crystal, space group, system, method, remark, result, experiment
Mo2S7SeW2, P3m1, "vanadium incorporated on the Mo sublattice (next to 3 S and 3 Se), 16.7% V-doped", PBE+D3(BJ), doubtful, M_tot per cell 0.234 μB; maximum local spin moment 0.105 μB, -
β-germanium nitride, -, "(0001) surface, 7.7 Å thin film", DFT (PBE), doubtful: it includes the strain energy of another functional's geometry, surface formation energy 1.93 J/m², -
alpha-quartz silica, -, "F incorporated on the O sublattice, 1-in-18 replacement", r2SCAN meta-GGA, doubtful: the result may have an error that comes from the set-up or the analysis, average distance from the impurity site to the 2 nearest atoms 2.071 Å, -
AlGa2NP2, P3m1, "(11-20) surface, 5.5 Å thin film", DFT (PBEsol), -, theoretical band gap Eg 0.55 eV, -
LiAg2, P-3m1, "(0001) surface, 13.7 Å film", r2SCAN meta-GGA, -, WF 3.94 eV, -
C3NbTaV, P3m1, "Mo incorporated on the vanadium sublattice, 1-in-4 replacement", r2SCAN meta-GGA, -, lattice parameter a 3.118 Å; c-axis lattice parameter 7.563 Å; average distance from the impurity site to the 6 nearest atoms 2.183 Å; relative variation of the volume per atom 1.217 %, -
ordered HgTe0.75Se0.25, P-43m, -, DFT-LDA, -, formation energy -0.15 eV atom⁻¹, -
zirconium, -, "film, in (111) orientation,, ~10 Å thick, outermost Zr replaced by Ti", DFT (PBEsol), -, density of states within about 0.2 eV of the Fermi energy 1.606 states/eV per atom; degree of spin polarisation around EF 21.18 %; maximum local spin moment 0.560 μB, -
zinc aluminum selenide, I-4, "neutral Zn vacancy defect, 35-atom supercell", DFT (PBE), -, theoretical max. energy gap near EF 1.903 eV; theoretical electronic gap between occupied and empty levels 0.000 eV, "undoped ZnAl2Se4 (I-4): band gap 3.52 eV (13 K, optical energy gap)"
Ge2Sc2Se5, P-3m1, -, HSE06 hybrid DFT, -, theoretical band gap Eg 1.20 eV, -
Cd2GaIn3O8, R-3m, "neutral In interstitial, 28-atom supercell", revPBE, -, theoretical max. energy gap near EF 0.370 eV; theoretical electronic gap between occupied and empty levels 0.000 eV, -
HfS4Sn, P3m1, "Sb incorporated on the Sn sublattice, 25% Sb-doped", PBE+D3(BJ), -, theoretical electronic gap between occupied and empty levels 0.000 eV, -
NiAs-type PtSn, P63/mmc, -, DFT (PBEsol), -, density of states within about 0.4 eV of the Fermi energy 0.372 states/eV per atom, -
MoW2, -, "film, in (001) orientation,, thickness: approx. 14 Å", r2SCAN meta-GGA, -, density of states within about 0.2 eV of the Fermi energy 0.735 states/eV per atom, -
ordered Hf0.5Ti0.5O2, I-4m2, "Ta incorporated on the Ti sublattice, 1-in-5 replacement", WC, doubtful: it includes the strain energy of another functional's geometry, substitution energy E_sub 0.79 eV, -
tetragonal diplatinum silicide, -, "neutral Pt-on-Si antisite defect, 24-atom supercell", DFT (PBEsol), -, "avg. 1NN radial relaxation around the defect (+ outward, − inward) 0.115 Å; maximum host-atom displacement 0.133 Å", -